Calculated properties

Ga₂ScN₃ in #156, with the lattice vectors of Ga₂AlN₃ by LDA -> theoretical lowest direct band-gap energy E_dir 2.926 eV
rock-salt CeS by MACE-MPA-0 (machine-learned potential) -> bulk modulus B0 72 GPa [experimental value: bulk modulus = 82 GPa]
Ba₂ZnMoO₆ in #225, at 16 gigapascals by r2SCAN -> static relative permittivity 22.7
Bi₃SbTe₆ in #6, uniaxially strained by +1.2% along [100] by GFN1-xTB (tight binding) -> E(ε) − E(0) 0.573 meV per atom, stress along the uniaxial loading direction (positive for tension) 0.495 GPa
B3 AlP by RPBE+D3 (remark: without LO-TO splitting) -> maximum zone-center phonon frequency (no LO-TO splitting) 434 cm⁻¹ [experimental value: zone-centre TO phonon = 439 cm⁻¹ (sphalerite, 298 K)]
Hf2ZrSi2N5 in I4/mmm by PET-OMat-S (machine-learned potential) (remark: without LO-TO splitting) -> maximum zone-center phonon frequency (no LO-TO splitting) 600 cm⁻¹
Li₃Cd in #225 by PBEsol (remark: doubtful) -> atomic volume 17.7 Å3/atom
Ni₃Sn₄ in #12 by PBEsol -> lattice constant a 12.12 Å, b-axis length 4.034 Å, unit cell dimension c 5.188 Å, mass density 8.838 g/cc, average nearest-neighbor distance ⟨dNN⟩ 2.570 Å, conventional unit cell angle β 105.3 degrees [experimental value: a = 12.214, b = 4.06, c = 5.219 Å (diffraction, on the paper's own axes), density = 8.64 g/cm³]
hexagonal LiO in P63/mmc, +1.5% biaxial strain in the (0001) plane, other dimensions held by LDA -> relative permittivity εr (electronic contribution, averaged over directions) 3.189, long-wavelength index of refraction (isotropic average) 1.786, Δn (ne − no) 0.320
HfCl₄ in #13, uniaxially strained by +1% along [001] by PET-OMAD-S+D3(BJ) (machine-learned potential) -> E(ε) − E(0) 0.295 meV per atom, stress along the uniaxial loading direction (positive for tension) 0.360 GPa
FeTe, sheet by PW91 -> largest single-site spin moment (m_max) 1.802 μB
YCrO3 in Pnma, +2% biaxial strain in the (100) plane by r2SCAN (remark: not the ground state) -> largest single-site spin moment (m_max) 2.834 μB, E(ε) − E(0) 8.322 meV per atom, average in-plane stress (tensile positive) 6.151 GPa [experimental value: unstrained YCrO3 (orthorhombic perovskite, Pnma): ordered moment = 3 μB (for Cr, neutron diffraction)]